Calculated properties

Task: estimate the DFT (LDA) result for NbZr2C (Cmcm) (+3% biaxial strain in the (010) plane).
Answer: DOS near EF (about ±0.2 eV) 0.992 states/eV per atom

Task: estimate the DFT (LDA) result for WCu₃ (P6₃/mmc) (at the lattice parameters of WIr₃).
Answer: DOS near EF (about ±0.2 eV) 0.832 states/eV per atom

Task: estimate the hybrid DFT (HSE06) result for ScHfAl4 (F-43m).
Answer: DOS near EF (about ±0.2 eV) 0.261 states/eV per atom, isotropic shear modulus μ (Hill approximation) 93.40 GPa, Hill Young's modulus EH 218.2 GPa, single-crystal elastic constant C11 248.6 GPa, single-crystal elastic constant C12 39.91 GPa and single-crystal elastic constant C44 86.75 GPa

Q: What does DFT (r2SCAN) give for CuTaSn (P63/mmc)?
A: The DOS near EF (about ±0.2 eV) is 0.788 states/eV per atom, the polarization-averaged intraband plasma energy is 3.846 eV, the bare in-plane plasma frequency ωp,ab is 3.412 eV, the unscreened plasma frequency along c is 4.594 eV, the ρ × λ (directional average) is 13.07 10⁻¹⁶ Ω m² and the product of resistivity and electron mean free path in the ab plane is 14.47 10⁻¹⁶ Ω m².

Task: estimate the mBEEF result for HfNb₂Mo₃ (Cmmm) (at the lattice parameters of TaNb₂Mo₃).
Answer: DOS near EF (about ±0.2 eV) 0.826 states/eV per atom

Task: estimate the OFR2 result for ScPdAg (Cmcm) (on the lattice of ScPdZn).
Answer: DOS near EF (about ±0.2 eV) 0.564 states/eV per atom

Task: estimate the r²SCAN+SOC result for ZrPtGa (P6₃/mmc).
Answer: DOS near EF (about ±0.2 eV) 0.554 states/eV per atom

Task: estimate the DFT (r2SCAN) result for MgYCo₄ (F-43m).
Answer: DOS near EF (about ±0.2 eV) 1.049 states/eV per atom, spin polarization ratio near the Fermi energy -62.61 %, single-crystal elastic constant C11 75.88 GPa, single-crystal elastic constant C12 143.0 GPa, single-crystal elastic constant C44 -10.56 GPa and largest atomic spin magnetic moment 1.700 μ_B
Measurements on MgYCo4 (F-43m) find an ordered moment of 1 μB (for Co, spontaneous magnetization per Co atom).

Q: What does hybrid DFT (HSE06) give for YScZr (P3m1)?
A: The DOS near EF (about ±0.2 eV) is 1.173 states/eV per atom and the avg. Fermi velocity vF is 2.284 10⁵ m/s.

Task: estimate the r²SCAN+rVV10 result for TaRh (P4/mmm) (on the lattice of VRh).
Answer: DOS near EF (about ±0.2 eV) 0.584 states/eV per atom and avg. Fermi velocity vF 7.768 10⁵ m/s

Q: What does DFT (PBEsol) give for C15 ZrCr₂ (Fd-3m)?
A: The DOS near EF (about ±0.2 eV) is 0.664 states/eV per atom.

Task: estimate the r²SCAN+SOC result for HfZrNbTe6 (P3m1).
Answer: DOS near EF (about ±0.2 eV) 0.431 states/eV per atom